Q: What does PBEsol give for rhombohedral TlUF6 (R-3, no. 148)?
A: The atomic volume is 17.7 Å3/atom.

Q: What does HSE06 give for trigonal TiNiCuAl (P-3m1, no. 164)?
A: The atomic volume is 13.5 Å3/atom.

Task: estimate the PBEsol result for Y2Si2O7 (P21/m) (+0.5% biaxial strain in the (010) plane).
Answer: atomic volume 12.8 Å3/atom
In the lab, unstrained Y2Si2O7 (P21/m) shows a volume of 12.79 Å³/atom (diffraction).

Q: What does PBEsol give for tetragonal Sc8TeS3 (I4mm, no. 107)?
A: The atomic volume is 21.1 Å3/atom.

Task: estimate the PBEsol result for NaHg (Cmcm) (at 2 GPa).
Answer: atomic volume 22.4 Å3/atom
As measured, NaHg (Cmcm) at ambient pressure has a volume of 25.26 Å³/atom (diffraction).

Q: What does SevenNet-l3i5 (machine-learned potential) give for triclinic HfNb3In2 (P1, no. 1) (-3% (001) biaxial strain)?
A: The atomic volume is 19.6 Å3/atom.

Q: What does r2SCAN give for Pb4Sn3S6Se (Cm) (+2% uniaxial strain along [010])?
A: The atomic volume is 26.7 Å3/atom.

Task: estimate the HSE06 result for rhombohedral CdSiCl6 (R-3, no. 148).
Answer: atomic volume 22.7 Å3/atom

Q: What does rev-vdW-DF2 give for monoclinic WOCl2 (tungsten(IV) oxydichloride) (C2/m, no. 12) (P = 3 GPa)?
A: The atomic volume is 17.7 Å3/atom.

Task: estimate the HSE06 result for trigonal CdZn5SSe5 (P3m1, no. 156) (uniaxially strained by -0.8% along [11-20]).
Answer: atomic volume 23.4 Å3/atom

Q: What does WC give for tetragonal CsRbK2Sr4Bi4 (I4mm, no. 107) (+1.6% (001) biaxial strain)?
A: The atomic volume is 47.1 Å3/atom.

Task: estimate the r2SCAN result for hexagonal tungsten monocarbide (+0.75% (11-20) biaxial strain).
Answer: atomic volume 10.5 Å3/atom
Measurements on unstrained WC (P-6m2) find a volume of 10.38 Å³/atom (diffraction).

Q: What does HSE06 give for Mo8Ni (I4/mmm)?
A: The atomic volume is 14.9 Å3/atom.

Q: What does PBEsol give for tetragonal AlHfTaO6 (P42nm, no. 102)?
A: The atomic volume is 11.0 Å3/atom.

Task: estimate the r2SCAN result for cubic NaAu3VTe4 (P-43m, no. 215).
Answer: atomic volume 30.3 Å3/atom

Q: What does r2SCAN give for cubic IrRh3 (Pm-3m, no. 221)?
A: The atomic volume is 13.9 Å3/atom.

Q: What does BEEF-vdW give for rhombohedral Be2Hg3SSe4 (R3m, no. 160)?
A: The atomic volume is 24.7 Å3/atom.

Q: What does PBEsol give for PbHgSe2 (Pnma)?
A: The atomic volume is 26.9 Å3/atom.

Task: estimate the PET-OMat-S (machine-learned potential) result for trigonal CsNaTeSe (P3m1, no. 156).
Answer: atomic volume 41.7 Å3/atom

Q: What does HSE06 give for CsCl-type uranium monoarsenide?
A: The atomic volume is 22.0 Å3/atom.
As measured, UAs (Fm-3m) has a volume of 23.96 Å³/atom (diffraction).

Q: What does r²SCAN+D3(BJ) give for orthorhombic C2H10N2Te5 (P21212, no. 18)?
A: The atomic volume is 14.9 Å3/atom.

Q: What does r2SCAN give for trigonal PdRu (P-3m1, no. 164)?
A: The atomic volume is 14.2 Å3/atom.

Q: What does HSE06 give for tetragonal WRu3CoSi5 (P4mm, no. 99)?
A: The atomic volume is 12.2 Å3/atom.

Q: What does SevenNet-0 (machine-learned potential) give for AuSi4P2 (C2/m)?
A: The atomic volume is 17.2 Å3/atom.